DFT results

| Formula | Symmetry | Case | lab value | Functional | Remark | Result |
|---|---|---|---|---|---|---|
| trigonal Ba1 O2 Ra1 | No. 164 | - | - | r2SCAN | - | magnetic moment 0.0 μB/atom |
| fourfold vacancy beside Mg in polar HfO2 at Δμ(O) = −2 eV | - | - | - | Our DFT code (r2SCAN, Freysoldt) | - | depth of the first electron 1.71 eV; relaxation energy of the first electron 1.12 eV; correlation energy U 0.350 eV; binding energy 1.21 eV |
| rhombohedral N2 Np1 Ra1 | No. 166 | - | - | r2SCAN | - | largest atomic moment 2.41 μB; magnetisation 0.00 T; size of the spin polarisation at Fermi level 0.0 %; lead of parallel spins over the best other order -10 meV per magnetic atom |
| SnSe, doped with 10^18.2 cm⁻³ Na, grown at 400 °C with anion share 1 | - | - | - | VASP (PBEsol with hybrid band edges) | - | log10 of the holes per cm³ 18.65; log10 of the compensating charge per cm³ 12.66; supersaturation -0.374 eV |
| trigonal N1 Pb1 Tl1 Zr2 | No. 156 | - | - | r2SCAN | the magnetic order is undecided | largest atomic moment 0.06 μB; magnetisation 0.03 T; size of the spin polarisation at Fermi level 32 % |
| Si: the Si(001) surface with 1 P and 2 H added, and 2 Si removed, structure 18ebb6 | - | - | - | Our DFT code (PBEsol) | - | energy from the start 0.30 eV |
| orthorhombic Ge1 Ni1 Te1 | No. 29 | pH: 0 | - | RPBE | - | potential at which H adsorbs in RPBE -0.50 V; electrosorption valency of H in RPBE 1 |
| triclinic Fe1 P4 Si4 | No. 1 | - | band gap = 1.18 eV (powder, diffuse reflectance) | HSE06 | - | calculated band gap 1.9 eV |
| rhombohedral As3 Ni4 Tl2 | No. 160 | - | - | r2SCAN | - | density 9.47 g/cm³; cohesive energy 3.60 eV/atom; states at Fermi level 0.65 per eV per atom |
| Ga11As9Te2 | P3m1 | - | - | r2SCAN | - | density 5.31 g/cm³; energy above competing phases 49 meV/atom; cohesive energy 3.20 eV/atom |
| monoclinic Cu1 Hg1 K1 S2 | No. 11 | - | - | r2SCAN | - | calculated band gap 1.0 eV |
| monoclinic H2 Hf1 O6 P2 | No. 14 | - | - | DD-r2SCANH with spin-orbit coupling | - | calculated band gap 9.3 eV |
| Se in Al36Ga12N48 | - | - | - | Our DFT code (r2SCAN, Freysoldt) | - | (+/−) depth -0.442 eV; correlation energy U 0.984 eV; optical ionisation energy 0.173 eV |
| orthorhombic Cs1 Ir2 Si2 | No. 70 | - | - | r2SCAN | - | volume 21 Å³/atom |
| Al4AsSb3 with a thickness of 1.4 µm and a doping concentration of 1 × 10¹⁵ cm⁻³ | - | - | - | diode avalanche simulation with ionisation coefficients from HSE06-matched PBE bands and PBE phonons | - | breakdown voltage 50.3 V |
| tetragonal ThW2O8 (thorium(IV) tungstate) | No. 87 | - | ThW2O8 (phase not stated): formation enthalpy = -710.8 kcal/mol | r2SCAN | - | formation energy -2.8 eV/atom |